Simulation summary

Compound, Space group, Case, Method, Remark, Calculated VBM–CBM gap [eV], experiment
AlB2-type MnB2, -, uniaxial strain ∥ [1-100]: -0.75%, EV93, -, 0.00, "unstrained MnB2 (P6/mmm): band gap = 0 eV (a metal, no gap)"
MgInAlTe4 (magnesium indium aluminum telluride), No. 82, -, GGA-PBEsol, -, 1.41, -
Mg3PCl3, No. 6, -, GGA-PBEsol, -, 1.87, -
Pt-Al compound PtAl, No. 221, keeping the PtCu lattice, r²SCAN, -, 0.00, "unstrained PtAl (cubic chiral B20 (FeSi type), P213): band gap = 0 eV (metallic, no gap)"
ordered YSc0.5In0.5N2, No. 65, -1.2% isotropic strain within the (001) plane, PBE0, -, 2.57, -
Ba4AgAs, P2/m, -, vdW-DF2, -, 0.00, -
BaAsF, No. 63, "+2% (001) biaxial strain, out-of-plane dimension fixed", GGA-PBEsol, -, 0.00, -
La-Ag-Ga-Al compound LaAgGa2Al, No. 119, -, HSE, -, 0.00, -
Pt-Ag compound PtAg8, No. 139, -, HSE, -, 0.00, -
CuAlCl4, I-4, -, rVV10, doubtful: it relaxed to a cell whose proportions differ from the given one's by over 8%, 2.43, "CuAlCl4 (P-42c): optical gap = 4.3 eV (powder, diffuse reflectance edge)"
Zr6CN5, No. 123, -, HSE, -, 0.00, -
Lu3AlC2F4, Cm, -, LC-ωPBE, -, 7.00, -
InGa2Al3P6 (indium gallium aluminum phosphide), No. 25, -, HSE, -, 2.03, -
YGaCO, R-3m, "-4.5% uniaxial strain along [1-100], other dimensions held", HSE, -, 1.24, -
PbCd3S4 (lead cadmium sulfide), No. 8, "+3% (100) biaxial strain, out-of-plane dimension fixed", mTASK, -, 2.47, -
RbAu2AsSe4, No. 23, under an applied pressure of 1.5 GPa, DD-RSH-CAM, -, 1.54, -
Ga2PAs, P3m1, +1% biaxial strain in the (0001) plane, GGA-PBEsol, -, 0.67, "unstrained GaP0.5As0.5 (alloy, F-43m): band gap = 2.05 eV"
SrCF, No. 12, -, DFT-LDA, -, 3.33, -
Ir-Pt-Rh compound IrPt3Rh4, No. 166, under an applied pressure of 3 GPa, HSE03, -, 0.00, -
Y6Zn2AlIn3, I4mm, -, SG4, -, 0.00, -
Ir4Ga3Zn, P4/mmm, -, r²SCAN, -, 0.00, -
GaAlAsBi, P3m1, on the lattice of GaAlAsSb, DFT-LDA, -, 0.00, -
ordered Cd0.25Zn0.75Te, No. 115, -, WC, -, 0.87, -
Ba2OS, R-3m, -, HSEsol, -, 2.90, -